Calculated properties

We ran r²SCAN on InB<sub>2</sub>N<sub>2</sub>P [P3m1, trigonal] and found that its formation energy is -0.17 eV/atom. We ran GGA-PBEsol on Li<sub>2</sub>CGe [P6<sub>3</sub>/mmc, hexagonal] and found that its formation energy is 0.75 eV/atom. When ZnPt [Pm-3m, cubic] is calculated with GGA-PBE, the formation energy is -0.50 eV/atom. When TiTaMo<sub>2</sub> [P4mm, tetragonal] is calculated with GGA-PBEsol, the formation energy is -0.09 eV/atom. When AuAg2Cd [P-3m1] is calculated with PET-MAD-S 1.6 (machine-learned potential), the formation energy is -0.04 eV/atom. When InI [P63/mmc] is calculated with MACE-MPA-0 (machine-learned potential) (remark: doubtful: it relaxed to a cell whose proportions differ from the given one's by over 8%), the formation energy is -0.60 eV/atom. Experiment gives InI (Cmcm) a formation enthalpy of -27.8 kcal/mol, or -0.603 eV/atom (298 K). When TlInS<sub>2</sub> [I4/mcm, tetragonal] is calculated with PET-OMat-S (machine-learned potential), the formation energy is -0.53 eV/atom. We ran PET-OMat-S (machine-learned potential) on TiMoN [I4<sub>1</sub>md, tetragonal] and found that its formation energy is -0.86 eV/atom. We ran LDA on full-Heusler LuNi<sub>2</sub>Sn and found that its formation energy is -0.56 eV/atom. We ran GGA-PBE on Sn<sub>2</sub>CuIn [P-6m2, hexagonal] (remark: doubtful: it includes the strain energy of another functional's geometry) and found that its formation energy is 0.17 eV/atom. When L12 NbRh<sub>3</sub> is calculated with GGA-PBE, the formation energy is -0.54 eV/atom. We ran GGA-PBEsol on α-LiMgP and found that its formation energy is -0.77 eV/atom. We ran BLYP on MgPbSnSe<sub>3</sub> [P3m1, trigonal] and found that its formation energy is -0.81 eV/atom. When Ti2Mo2CN [I-4m2] is calculated with r²SCAN, the formation energy is -0.66 eV/atom. We ran LDA on HfZr<sub>2</sub>N<sub>3</sub> [I4/mmm, tetragonal] and found that its formation energy is -2.20 eV/atom. When Al<sub>4</sub>NAs<sub>3</sub> [I-42m, tetragonal] is calculated with GGA-PBEsol, the formation energy is -0.57 eV/atom. We ran GGA-PBEsol on CuBaAs [P-6m2, hexagonal] and found that its formation energy is -0.77 eV/atom. When Cu<sub>3</sub>AsS<sub>4</sub> [I-42m, tetragonal] is calculated with GGA-PBEsol, the formation energy is -0.25 eV/atom. Experimentally, Cu3AsS4 (Pmn21) has a formation enthalpy of -172.2 kJ/mol (powder, 298 K, EMF). We ran PET-OMAD-S (machine-learned potential) on MgHgZnTe<sub>3</sub> [P3m1, trigonal] and found that its formation energy is -0.43 eV/atom. When ordered Mg<sub>0.75</sub>Zn<sub>0.25</sub>F<sub>2</sub> [Immm, orthorhombic] is calculated with PBE+D3(BJ) (remark: doubtful: it includes the strain energy of another functional's geometry), the formation energy is -3.16 eV/atom. We ran PET-OMat-S (machine-learned potential) on HfTaC<sub>2</sub> [P4/mmm, tetragonal] and found that its formation energy is -0.85 eV/atom. When NbRuAl<sub>2</sub> [I-4m2, tetragonal] is calculated with SevenNet-0 (machine-learned potential), the formation energy is -0.48 eV/atom. We ran PW91 on TiAgAl2 [P4/mmm] and found that its formation energy is -0.31 eV/atom. When Sr<sub>2</sub>ClF<sub>3</sub> [Pn-3m, cubic] is calculated with GGA-PBEsol, the formation energy is -3.42 eV/atom. When LiNi<sub>2</sub>Si [Fm-3m, cubic] is calculated with r²SCAN, the formation energy is -0.50 eV/atom. We ran GGA-PBEsol on AgHgS [Cmcm] and found that its formation energy is 0.12 eV/atom. We ran r²SCAN+SOC on ordered Ta<sub>0.5</sub>Nb<sub>0.5</sub>C [P4/mmm, tetragonal] and found that its formation energy is -0.72 eV/atom. When w-BN [P63mc] is calculated with SevenNet-0 (machine-learned potential), the formation energy is -1.24 eV/atom. In the lab, it shows a formation enthalpy of -263.2 kJ/mol (powder, 298.15 K, fluorine bomb calorimetry). We ran r²SCAN on VCl<sub>2</sub> [Fm-3m, cubic] and found that its formation energy is -1.12 eV/atom. In the lab, VCl2 (CdI2 type, P-3m1) shows a formation enthalpy of -110 kcal/mol (298 K). We ran revPBE on LaRhSi3 [I4mm] (remark: doubtful: it includes the strain energy of another functional's geometry) and found that its formation energy is -0.81 eV/atom. We ran SCAN on HfNiGe [F-43m] and found that its formation energy is -0.88 eV/atom. When SnZnS<sub>2</sub> [P-4m2, tetragonal] is calculated with PET-OMat-S (machine-learned potential), the formation energy is -0.41 eV/atom.